Simulation summary

| Formula | Symmetry | System | Theory | Remark | Result | measured |
|---|---|---|---|---|---|---|
| orthorhombic RuB2 (ruthenium diboride) | Pmmn, no. 59 | - | r2SCAN meta-GGA | - | lattice parameter along the a axis 2.871 Å; length of lattice vector b 4.641 Å; c-axis length 4.037 Å | a = 2.867 Å (Quoted from Roof and Kempter, on the paper's own axes) |
| marcasite-type ruthenium diantimonide | - | (0 1 0) slab, 6.7 Å thick | DFT (PBEsol) | - | surface formation energy 1.28 J m-2 | - |
| Li3Cl2I | I4/mmm | (100) surface, 5.8 Å film | LAK | doubtful: the cell's symmetry or starting geometry may have kept it from a lower structure | ionization potential (IP) 4.91 eV | - |
| orthorhombic Pt2GeSi | Pmc2_1, no. 26 | Cu atom occupying a Pt lattice site (next to 4 Ge, 4 Pt and 2 Si), 1 out of 16 | DFT (PBEsol) | - | electronic density of states near the Fermi level (within about 0.4 eV) 0.274 states/eV per atom | - |
| Bi2Te3 | - | neutral Bi vacancy in a sheet, 35-atom cell, Bi-rich | DFT (PBEsol) | - | E_form 2.86 eV | - |
| AlN | F-43m | (110) surface, 15.6 Å film | r2SCAN meta-GGA | - | surface formation energy 2.52 J m-2 | - |
| Mg2SnSiN4 | I-4 | (100) surface, 9.4 Å film | PBE+D3 | doubtful: it includes the strain energy of another functional's geometry | surface formation energy 3.07 J m-2 | - |
| monoclinic HfSeS | Cm, no. 8 | - | PET-OMat-S+D3(BJ) (machine-learned potential) | - | isotropic shear modulus μ (Hill approximation) 28.11 GPa; Hill-averaged Young's modulus 68.19 GPa; enthalpy of mixing ΔH_mix from the P-3m1 end members HfSe2 and HfS2 3.143 meV/atom; isotropic Poisson ratio (VRH) 0.213 | - |
| zinc-blende InP | F-43m | (110) surface, 12.6 Å film | DFT (PBE) | - | ionization potential (IP) 5.19 eV | ionisation energy = 5.69 eV (zincblende, (110) face, 300 K, photoemission) |
| monoclinic Al2Ga2InYN6 | Cm, no. 8 | - | DFT (PBEsol) | - | heat of formation -0.84 eV/atom | - |
| trigonal GeSiCSn | P3m1, no. 156 | (11-20) slab, 7.4 Å thick | DFT (PBEsol) | - | CBM depth below vacuum 4.33 eV | - |
| SnGe | F-43m | neutral F interstitial, 32-atom cell, Sn-rich | DFT (PBE) | - | E_form -1.97 eV | - |